Computed values

According to DFT-PBEsol, BaHfN2 [R3m] (biaxially strained by +2.4% in the (0001) plane, cell otherwise fixed) has a strain energy of 13.95 meV/atom and an average in-plane stress (tensile positive) of 4.649 GPa. In the lab, Se (P3121) shows a volume of 27.26 Å³/atom (diffraction). According to DFT (LDA), elemental selenium [P3121] has a volume of 23.0 A^3/atom. When Ag (P63/mmc) is measured, the volume is 17.81 Å³/atom (diffraction). According to SCAN, hcp metallic silver [P63/mmc] has a volume of 17.1 A^3/atom. According to GW (G0W0@PBE), Hf2ZrTiO8 [I-42m] has a computed band-gap energy of 5.32 eV. When ZnS (P63mc) is measured, the volume is 19.81 Å³/atom (4-layer polytype, diffraction). According to DFT (LDA), 4H-zinc monosulfide [P63mc] has a volume of 18.7 A^3/atom. According to DFT-PBEsol, ScNbO4 [Pmn21] (-3% uniaxial strain along [001]) has a volume of 11.2 A^3/atom. According to DFT-PBEsol, In3AlP3As [Aem2] (ε_[010] = -1%, uniaxial) has a hole effective mass mh* harmonically averaged over directions of 0.163 m_0, a strain energy of 0.803 meV/atom and a uniaxial stress (+ tensile, − compressive) of -0.938 GPa. According to DFT-PBEsol, Hf3CN2 [P-3m1] (+0.8% equibiaxial strain in (0001)) has a density of states within about 0.2 eV of the Fermi energy of 0.274 states/eV per atom. According to DFT-PBEsol, AgCuO [Cmme] (remark: doubtful) has a unit cell dimension b of 7.554 angstrom and a c-axis lattice parameter of 3.923 angstrom. At the GW (G0W0@PBE) level, GeSi3 [R3m] shows a computed band-gap energy of 1.02 eV. At the MACE-MPA-0 (machine-learned potential) level, Pb2HfTiO6 [Imm2] shows a volume of 13.8 A^3/atom. At the DFT-PBE level, ZrGe2SiO8 [Pmmm] shows a formation energy per atom of -2.12 eV atom⁻¹. According to MS2, Janus SnSSe [P3m1] (+0.75% biaxial strain in the (0001) plane) has an electron effective mass of 0.34 m_0. At the DFT (LDA) level, Cu2CdTiS4 [I-42m] shows a computed lowest direct band-gap energy E_dir of 0.798 eV. According to DFT-r2SCAN, a two-dimensional crystal of boron antimonide (biaxial in-plane strain ε = +2.4%) has an E_vac − E_VBM of 4.78 eV. At the DFT-PBEsol level, Pb2SnTiO6 [P4/mmm] shows a computed lowest direct band-gap energy E_dir of 1.823 eV.